Sc-Al compound Sc2Al (P6_3/mmc, hexagonal) / BLYP / volume: 22 Å³/atom
C15 YIr2 (Fd-3m) / vdW-DF-cx / unit cell dimension a: 7.505 Å [expt.: a = 7.5 Å (diffraction)]
C15 TaCo2 (Fd-3m, cubic) / LDA / unit cell dimension a: 6.582 Å [expt.: a = 6.729 Å (β, f.c.c.)]
andradite (Ca3Fe2Si3O12) / HSEsol / calculated smallest direct gap: 3.97 eV
CdSiP2 (I-42d) / vdW-DF2 / compression modulus: 62 GPa [expt.: bulk modulus 97 GPa (chalcopyrite)]
SrMg3SiN4 (I4_1/a, tetragonal) / LDA / volume: 12 Å³/atom [expt.: volume 12.40 Å³/atom (293 K, diffraction)]
Cs2AgBiBr6 double perovskite / BLYP / ΔHf: -1.2 eV atom⁻¹
parascandolaite (KMgF3) / rVV10 (remark: the highest polar mode's) / νTO(Γ): 467 cm⁻¹